Computed values

crystal; space group; case; lab value; method; calculated band gap [eV]
In6AlAs6P; R3m; -; -; DFT-HSE06; 0.67
TaAl3; Pm-3m; -; TaAl3 (I4/mmm): band gap 0 eV (metallic, no gap); rev-vdW-DF2; 0.00
intermetallic AgCuBi; I4mm; -; -; MS-PBEl; 0.00
cadmium oxide CdO; I4/m; under uniaxial strain of +1.2% in the [100] direction; unstrained CdO (Fm-3m): optical gap 2.5 eV (direct); DD-r²SCANH; 2.15
ordered Zr0.25Ti0.75C; I4/mmm; -; -; DFT-HSE06; 0.00
Ca2V2O7; P-1; -; band gap 2.67 eV (powder, UV-visible absorption edge); SOGGA11-X; 6.81
magnesium oxide MgO; P63/m; -; MgO (rocksalt, Fm-3m): band gap 7.77 eV (300 K); GW (G₀W₀@HSE06); 6.16
lithium iron oxide LiFeO3; R-3; -; -; M05-2X; 5.00